Calculated properties

In experiments on unstrained PdLi2O2 (Immm), the volume is 10.41 Å³/atom (diffraction). According to r²SCAN+rVV10, PdLi2O2 (space group Immm) (uniaxial strain ε = -1.5% along [010]) has an average volume per atom of 10.1 Å^3/atom.
At the PET-OMAD-S (machine-learned potential) level, InBAlN3 (space group Cm) shows a min. optical phonon freq. at Γ (imag. as negative) of -220.7 cm-1.
At the HSE06@PBE level, AlBN2 (space group P-62m) shows a calculated lowest direct bandgap of 3.967 eV.
At the DFT-HSE06 level, VHfSe4 (space group Cmmm) shows a magnetic moment of 0.21 μ_B/atom.
At the DFT-PBEsol level, NiV2Si6 (space group Immm) shows a ΔEf of -0.30 eV atom⁻¹.
According to rSCAN, Fe2Ni (space group Cmme) has a magnetic moment of 1.96 μ_B/atom.
At the DFT-PBE level, MoZnBa2O6 (space group Fm-3m) (at 12 GPa) shows an average volume per atom of 12.8 Å^3/atom.
At the PBE+SOC level, WC-type MoN shows an electronic density of states near the Fermi level (within about 0.2 eV) of 0.571 states/eV per atom and an average Fermi velocity of 5.959 10⁵ m/s.
According to DFT-PBE, Sn4PdAu3 (space group P2/m) (uniaxial strain ε = -2% along [100]) has an average volume per atom of 22.8 Å^3/atom.
Measurements on GaS (P63/mmc) find a formation enthalpy of -46.4 kcal/mol (298 K, combustion calorimetry). At the vdW-DF-cx level, GaS (space group F-43m) shows a ΔEf of -0.33 eV atom⁻¹.
According to DFT-r2SCAN, Sb2IrCoO6 (space group P4mm) has a magnetic moment of 0.38 μ_B/atom.
At the TPSS level, NbTaHfC3 (space group P3m1) shows an electronic density of states near the Fermi level (within about 0.2 eV) of 0.275 states/eV per atom.
At the DFT-PBE level, half-Heusler TiPtSn (space group F-43m) (+3% biaxial strain in the (001) plane, other dimensions held) shows an E(ε) − E(0) of 29.43 meV per atom and a direction-averaged in-plane stress σip (positive for tension) of 7.811 GPa.
According to GLLB-SC, V4SrCs2O12 (space group P4/mmm) (+3% axial strain along [001] at fixed cross-section) has an average electron effective mass of 3.26 m_e.
According to DFT-PBE, Cd3SeTe2 (space group I-4m2) (uniaxial strain ε = -2.4% along [100]) has an average electron effective mass of 0.05 m_e.
According to DFT (LDA), Ca2H3PO6 (space group P-62m) (uniaxial strain ε = +2.4% along [0001]) has an average volume per atom of 9.8 Å^3/atom.
According to DFT-HSE06, YScMgO4 (space group Aem2) (at 6 GPa) has a calculated lowest direct bandgap of 5.328 eV.
At the DFT-PBE level, ordered NiGe0.5Si0.5 (space group Pmm2) shows an average volume per atom of 12.6 Å^3/atom.
At the PET-OMat-S (machine-learned potential) level, ordered Sc0.6In0.4N (space group I4/mmm) ((001) plane strained biaxially by -1%) shows a min. optical phonon freq. at Γ (imag. as negative) of 102.8 cm-1.
Measurements on CdSe (F-43m) find a Young's modulus of 53 GPa (film, on GaSb (211)B substrate, nanoindentation). Measurements on CdSe (P63mc) find a shear modulus of 15 GPa (polycrystal, 298 K). According to DFT-PBE, zincblende CdSe (space group F-43m) has a Hill-averaged shear modulus GH of 15.15 GPa, a Hill-averaged Young's modulus of 40.84 GPa, a stiffness matrix element C11 of 56.62 GPa, a stiffness matrix element C12 of 39.05 GPa and a stiffness matrix element C44 of 21.81 GPa.
At the DFT-PBEsol level, GaAl5N6 (space group P31m) (uniaxial strain ε = -1.5% along [0001]) shows an a-axis lattice constant of 5.427 Å, a unit-cell parameter c of 4.950 Å, a density ρ of 3.797 g/cm^3, a ⟨dNN⟩ of 1.892 Å, a minimum first-shell distance around Al of 1.882 Å and a distance from Al to its farthest first-shell neighbor of 1.895 Å.
According to DFT-PBE, gamma-Ge3N4 has an average electron effective mass of 0.18 m_e.
At the DFT-HSE06 level, a sheet of CuBr (on the lattice of CuI) shows an electron affinity χ of 3.17 eV.
In the lab, SnAu (P63/mmc) shows a volume of 22.35 Å³/atom (diffraction). At the WC level, delta-SnAu (space group P63/mmc) shows an average volume per atom of 22.6 Å^3/atom.
At the DFT-PBEsol level, WSi2O6 (space group C222) shows a Hill-averaged shear modulus GH of 17.88 GPa, a Hill-averaged Young's modulus of 49.82 GPa, a ν (Hill average) of 0.393, a vL (polycrystal) of 4.995 km/s and an isotropic aggregate VS of 2.098 km/s.
At the PET-MAD-S 1.6+D3(BJ) (machine-learned potential) level, ordered WSe1.5Te0.5 (space group P-6m2) (P3m1 ordering, 15% unlike pairs) shows a bulk modulus K of 45 GPa.
At the r²SCAN+rVV10 level, RuFe (space group P4/mmm) (+1% axial strain along [100] at fixed cross-section) (remark: doubtful) shows an electronic density of states near the Fermi level (within about 0.2 eV) of 1.308 states/eV per atom, an average Fermi velocity of 4.516 10⁵ m/s, an E(ε) − E(0) of 2.128 meV per atom and a uniaxial stress (tension positive) of 5.847 GPa.
According to PBE+D3(BJ), VMoSSe3 (space group P3m1) ((0001) plane strained biaxially by +1%) has an electronic density of states near the Fermi level (within about 0.2 eV) of 0.321 states/eV per atom, a spin polarization ratio near the Fermi energy of -49.58 %, a highest spin moment of any atom of 0.754 μ_B, an E(ε) − E(0) of 2.362 meV per atom and a direction-averaged in-plane stress σip (positive for tension) of 2.002 GPa.
According to DFT-PBEsol, Ag2Cu3NiSn2 (space group Pm) (+2% uniaxial strain along [001]) has an average volume per atom of 15.1 Å^3/atom.
According to SevenNet-l3i5 (machine-learned potential), SnAuPt2 (space group Fm-3m) has a ΔEf of -0.25 eV atom⁻¹.
At the DFT-PBEsol level, AlTi4C2As (space group P-6m2) (uniaxial strain ε = +2% along [1-100]) shows an electronic density of states near the Fermi level (within about 0.2 eV) of 0.515 states/eV per atom, an E(ε) − E(0) of 2.886 meV per atom and a uniaxial stress (tension positive) of 3.257 GPa.
According to DFT (LDA), Ge2Ga2O5 (space group P-3m1) has a harmonic average of the effective mass of holes over crystal directions of 0.975 m_e.